First-principles data

Task: estimate the rev-vdW-DF2 result for ordered W0.25Mo0.75Se1.25Te0.75 [P3m1, no. 156] (at 2 GPa).
Answer: unit-cell parameter a 3.363 Å, c 26.11 Å, density 8.109 g cm⁻³, mean NN distance 2.586 Å, minimum distance from Mo to its nearest neighbors 2.538 Å and distance from Mo to its farthest first-shell neighbor 2.710 Å

Q: What does PET-OMat-S (machine-learned potential) give for ordered InP0.2As0.8 [Cm, no. 8] (-4.5% equibiaxial strain in (001))?
A: The V/N is 27.5 Å³ per atom.

Q: What does LDA+U give for CuMnO2 [P-1] (at 10 GPa)?
A: The magnetic moment is 0.00 μ_B/atom.

Task: estimate the DFT-PBE result for AlIn6Sb7 [R3, no. 146].
Answer: V/N 35.5 Å³ per atom

Task: estimate the DFT-PBEsol result for HfTiSi2 [P21/m] (-1.6% biaxial strain in the (001) plane).
Answer: electronic DOS in a window of about ±0.2 eV centered on the Fermi energy 0.278 states/eV per atom, energy relative to the unstrained structure 7.697 meV per atom and mean in-plane normal stress in the tension-positive convention -4.786 GPa

Q: What does DFT-PBE give for scandium niobate (ScNbO4) [Cmmm, no. 65] (+1.2% shear deformation between [100] and [001])?
A: The calculated Eg^dir is 2.157 eV.
Experimentally, unstrained ScNbO4 (monoclinic wolframite-type, P2/c) has a band gap of 4.8 eV (powder, UV-vis diffuse reflectance).

Task: estimate the DFT-PBE result for CrMo2Sc [P2/m, no. 10].
Answer: V/N 15.8 Å³ per atom

Q: What does DFT-PBEsol give for In2GaP2Bi [P3m1, no. 156]?
A: The electronic DOS in a window of about ±0.2 eV centered on the Fermi energy is 0.045 states/eV per atom.